Computed values

compound & symmetry & case & theory & remark & result & measured \\
\hline
cadmium scandium oxide CdSc$_2$O & R$\bar{3}$m & - & PBEsol & - & elastic stiffness c33 188.5 GPa; elastic stiffness c44 45.17 GPa; maximum phonon frequency at Γ (simulation cell) 437.4 cm⁻¹; Poisson's ratio (Voigt–Reuss–Hill average) 0.289; polycrystalline P-wave velocity 5.498 km/s; polycrystalline shear wave velocity 2.993 km/s & - \\
cobalt indium sulfide Co$_2$InS$_2$ & I4/mmm & - & PBEsol & - & N(E) within ~0.4 eV of E$_F$ 0.753 states/eV per atom; spin polarization P close to the Fermi level 16.89 %; max. atomic spin moment m$_s$ 0.723 μ_B & - \\
LuHBr$_2$ & P6$_3$/mmc & - & LDA & - & calculated band-gap energy 3.30 eV & - \\
YPtSiGe & Amm2 & 1/1 superlattice & r2SCAN & - & cell volume per atom 18.8 Å³/atom & - \\
α-VIr & Cmmm & - & r2SCAN+SOC & - & cell volume per atom 13.6 Å³/atom & volume 13.67 Å³/atom (diffraction) \\
ZnSbP & R3m & - & PBEsol & - & calculated band-gap energy 0.00 eV & - \\
Ga4P2SbAs & Pm & 2 + 2 superlattice & r2SCAN & - & D$_{calc}$ 4.887 g/cm³; mean nearest-neighbour distance 2.414 Å; lattice parameter along the a axis 6.926 Å; b lattice parameter 3.999 Å; cell parameter along the c axis 13.19 Å; angle β between the conventional lattice vectors a and c 90.20 deg & - \\
ordered PbS$_{0.25}$Se$_{0.25}$Te$_{0.5}$ & R-3m & - & r2SCAN & - & conduction-band effective mass 0.15 m0 & - \\
NbSeS & R3m & 2/2 superlattice & r2SCAN+D3(BJ) & - & elastic stiffness c33 51.00 GPa; elastic stiffness c44 11.39 GPa; Poisson's ratio (Voigt–Reuss–Hill average) 0.261 & - \\
β-Ti & - & - & HSE06 & - & calculated band-gap energy 0.00 eV & band gap 0 eV (β (bcc), metallic, no gap) \\
intermetallic NbPd$_4$ & I4/m & - & r2SCAN & - & E$_{form}$ -0.37 eV/atom & - \\
Pt$_2$Pd$_2$SiGe & P4/nmm & 2/2 superlattice & vdW-DF3-opt2 & doubtful: it includes the strain energy of another functional's geometry & E$_{form}$ -0.52 eV/atom & - \\
intermetallic TaTiIr$_{10}$ & Pmmm & 1/1 superlattice & r2SCAN & - & N(E) within ~0.4 eV of E$_F$ 0.715 states/eV per atom & - \\
niobium ruthenium germanide Nb$_2$Ru$_3$Ge$_2$ & R3m & - & r2SCAN & doubtful: the gap is so narrow that the bands may be inverted & conduction-band effective mass 0.29 m0 & - \\
ordered Zr$_{0.5}$Ti$_{0.5}$Se$_2$ & C2/m & - & LDA & - & cell volume per atom 21.9 Å³/atom & Zr0.5Ti0.5Se2 (P2/m): volume 23.13 Å³/atom (diffraction) \\
YAsTe & Pnma & - & r2SCAN+rVV10 & - & calculated band-gap energy 0.00 eV & - \\